crystal	space group	functional	result	experimental value
Bi2Fe4O9	Pbam	HSE	sizes of the largest moments within atomic spheres (Fe) 4.00 μB; sizes of the largest moments within atomic spheres (O) 0.18 μB	ordered moment 3.52 μB (single crystal, for Fe, 15 K, single-crystal neutron diffraction)
silver aluminum fluoride Ag6AlF12	R-3	HSE	sizes of the largest moments within atomic spheres (Ag) 0.33 μB; sizes of the largest moments within atomic spheres (F) 0.15 μB	-
V3Sb(PO4)6	P1	HSE	sizes of the largest moments within atomic spheres (V) 0.79 μB	-
CuMg30TiO32	P4/mmm	HSE	sizes of the largest moments within atomic spheres (Ti) 0.68 μB	-